DFT results

Q: What does r²SCAN give for Zr3Ni4Si3Ge (Imm2)?
A: The volume is 14 Å³ per atom.

Q: What does r2SCAN+D3(BJ) give for MnIrO4 (Pmc21) (remark: doubtful)?
A: The volume is 11 Å³ per atom.

Task: estimate the r²SCAN result for RbGaHf2O6 (P4/mmm) (at 10 GPa).
Answer: volume 14 Å³ per atom

Task: estimate the PET-OMat-S (machine-learned potential) result for BaSi7P10 (P1) (-0.8% biaxial strain in the (001) plane).
Answer: volume 21 Å³ per atom

Task: estimate the r²SCAN result for HfTi3Si2Ge2 (Pm) (uniaxial strain ε = +1.5% along [001]).
Answer: volume 16 Å³ per atom

Task: estimate the r²SCAN result for Ca4MgCdP2As2 (Cm) ((001)-plane biaxial strain: +0.5%).
Answer: volume 25 Å³ per atom

Q: What does TM give for Pb2Hg2S3Te (Pmmm)?
A: The volume is 25 Å³ per atom.

Q: What does r²SCAN give for Hf2Ni2GaBi (P-4m2)?
A: The volume is 18 Å³ per atom.

Task: estimate the r²SCAN result for CdGa4P4Se (Cm).
Answer: volume 22 Å³ per atom

Task: estimate the r²SCAN result for V6MoFe (P4/mmm) ((001)-plane biaxial strain: +1.6%).
Answer: volume 13 Å³ per atom

Task: estimate the SevenNet-l3i5 (machine-learned potential) result for strontium metatantalate (SrTa2O6) (C2/m) ((100)-plane biaxial strain: +1.5%).
Answer: volume 15 Å³ per atom
Experimentally, unstrained SrTa2O6 (Pnma) has a volume of 13.12 Å³/atom (diffraction).

Task: estimate the GGA-PBEsol result for Zr2B3 (Cmcm) (uniaxial strain ε = +2% along [001]).
Answer: volume 11 Å³ per atom